First-principles data

Task: estimate the RPA, on RPBE's structures result for the (001) surface of NbSiP (P4/nmm) (sites: 1).
Answer: E$_{ads}$(H) from the RPA -0.34 eV

Task: estimate the r²SCAN result for cubic Rb1 Zn13 (Fm$\bar{3}$c).
Answer: formation energy from the elements -0.1 eV per atom

Q: What does r²SCAN give for tetragonal Ba2 Na1 S4 Si1 Sr2 (P$\bar{4}$)?
A: The magnetization M is 0.0 μB/atom.

Task: estimate the DD-RSH-CAM, as a correction to r2SCAN+rVV10 result for a (100) slab of orthorhombic K4 Mg3 Rb2 Se6 Si3 Te6 (Cmm2).
Answer: E$_{vac}$ − E$_{VBM}$ (DD-RSH-CAM) 3.75 eV and E$_{vac}$ − E$_{CBM}$ (DD-RSH-CAM) 0.59 eV

Q: What does r²SCAN give for a (111) slab of monoclinic Cd8 Cu16 Pb1 S24 Si7 Te8 (Cm) (remark: may be polar)?
A: The surface energy is 0.5 J/m².

Task: estimate the r²SCAN result for orthorhombic Ga1 Hf3 Si2 (Cmcm).
Answer: bulk modulus K 151 GPa

Task: estimate the r²SCAN result for orthorhombic Al2 Li1 Rh1 (Cmcm).
Answer: shear modulus 75 GPa and E-modulus 185 GPa

Task: estimate the r²SCAN result for a (310) slab of orthorhombic B6 Cr1 Y2 (Pbam).
Answer: WF 3.9 eV

Task: estimate the r²SCAN result for HfTa3N6 (P21/m).
Answer: V/N 11 Å³ per atom

Task: estimate the r2SCAN+rVV10 result for 2H-ZnS.
Answer: formation energy from the elements -1.0 eV per atom
Experimentally, ZnS (phase not stated) has a formation enthalpy of -48.5 kcal/mol (298 K).

Task: estimate the r²SCAN result for tetragonal Pt1 Si11 Y16 (P$\bar{4}$).
Answer: shear modulus 41 GPa and E-modulus 103 GPa

Task: estimate the r²SCAN result for AgAl2 (Fm-3m).
Answer: formation energy from the elements 0.0 eV per atom

Task: estimate the LDA result for TmTi31C32 (C2/m) (compare: mixture) (remark: 4f levels left out).
Answer: volume V calculated within the local density approximation (LDA) 9.80 Å³ per atom and LDA-calculated formation enthalpy ΔH$_f$ at 0 K -0.894 eV per atom

Q: What does r²SCAN give for a (01$\bar{1}$5) slab of rhombohedral K1 N2 Se2 Zr2 (R$\bar{3}$m)?
A: The surface energy is 0.6 J/m².

Q: What does r2SCAN+rVV10 give for a (112) slab of orthorhombic C1 F2 O4 S1 (Cmm2)?
A: The surface energy is 0.1 J/m².

Task: estimate the r²SCAN result for monoclinic Mo2 Na2 O7 (C2/m).
Answer: bulk modulus K 30 GPa

Task: estimate the r2SCAN+U result for cubic Fe1 Li1 O2 (Fd$\bar{3}$m).
Answer: highest magnetic moment on any atom 4.00 μ_B, spontaneous magnetization 1.59 T and energy of the lowest non-ferromagnetic order relative to the ferromagnetic state 2 meV per magnetic atom
When Fe1 Li1 O2 (tetragonal, I41/amd) is measured, the ordered moment is 4.5 μB (for Fe, 77 K).

Task: estimate the r²SCAN result for trigonal Dy2 O4 (P$\bar{3}$m1) (remark: 4f levels left out).
Answer: calculated VBM–CBM gap 3.4 eV

Task: estimate the r2SCAN+rVV10 result for MgZnO2 (Pna21).
Answer: formation energy from the elements -2.3 eV per atom

Q: What does r2SCAN+U+rVV10 give for tetragonal La15 O64 Sr1 Ti15 Tl16 V1 (P4mm)?
A: The calculated VBM–CBM gap is 1.9 eV.

Task: estimate the r²SCAN result for hexagonal La1 N1 O4 (P$\bar{6}$2c).
Answer: shear modulus 36 GPa and E-modulus 94 GPa

Q: What does HSE give for P-phase NaNbO3 (Pbcm)?
A: The calculated VBM–CBM gap is 3.9 eV.
Experimentally, it has an optical gap of 3.5 eV (at an unstated temperature, by electron energy-loss spectroscopy, on a polycrystal).

Q: What does r2SCAN+rVV10 give for hexagonal K2 Sc6 Te9 (P6$_3$/mcm)?
A: The crystallographic density D$_x$ is 4.70 g/cc, the energy relative to competing phases is 24 meV/atom, the E$_{coh}$ per atom is 4.36 eV per atom and the electronic DOS g(E$_F$) is 0.40 per eV per atom.

Task: estimate the r²SCAN result for a (01$\bar{1}$1) slab of trigonal In3 Pt2 (P$\bar{3}$m1).
Answer: surface energy 0.9 J/m²